DFT results

Cr8B3C (space group C2, No. 5)
functional: PET-OMat-S (machine-learned potential)
mean atomic volume: 9.3 Å^3/atom

CuC2NH2Br (space group P-1, No. 2)
functional: r²SCAN+D3(BJ)
mean atomic volume: 13.3 Å^3/atom
expt.: volume 13.89 Å³/atom (120 K, diffraction)

Zn2Hg2SeTe3 (space group Cm)
functional: Stillinger-Weber (force field)
mean atomic volume: 29.6 Å^3/atom

HfTiZr6Pd4 (space group I4mm)
functional: PET-OMAD-S (machine-learned potential)
mean atomic volume: 18.9 Å^3/atom

In4AgCu3Zr4Mg4 (space group P-43m, No. 215)
functional: PET-OMAD-S (machine-learned potential)
mean atomic volume: 18.9 Å^3/atom

Zn2Cd3Se2Te3 (space group Imm2, No. 44)
functional: DFT-r2SCAN
mean atomic volume: 29.8 Å^3/atom

FeHfGe (space group I4/mmm, No. 139)
functional: DFT-PBEsol
mean atomic volume: 15.3 Å^3/atom

LaB7C (space group P-6m2, No. 187)
functional: DFT-PBEsol
mean atomic volume: 14.4 Å^3/atom

Hf3ZrNi4Ga2Sb2 (space group C2)
functional: DFT-PBEsol
mean atomic volume: 17.4 Å^3/atom

SrMg2SbBi (space group Cm, No. 8)
functional: DFT-PBEsol
mean atomic volume: 30.5 Å^3/atom

In2Pd4Ca (space group P4_2/mnm, No. 136)
functional: PET-OMAD-S (machine-learned potential)
mean atomic volume: 18.9 Å^3/atom

Al3Cu3Ni3NbTi2 (space group Imm2, No. 44)
functional: DFT-HSE06
mean atomic volume: 13.1 Å^3/atom

FeB (iron monoboride) (space group I4_1/amd, No. 141)
functional: MACE-MPA-0 (machine-learned potential)
mean atomic volume: 7.8 Å^3/atom
expt.: FeB (Pnma): volume 8.23 Å³/atom (300 K, diffraction)

AgNi2Co3 (space group P-6m2, No. 187)
functional: EAM (force field)
mean atomic volume: 12.3 Å^3/atom

RuZr5HfS (space group P1, No. 1)
functional: PET-OMat-S (machine-learned potential)
mean atomic volume: 21.1 Å^3/atom

GaZr4PN2 (space group P-6m2, No. 187)
functional: DFT-PBEsol
mean atomic volume: 15.3 Å^3/atom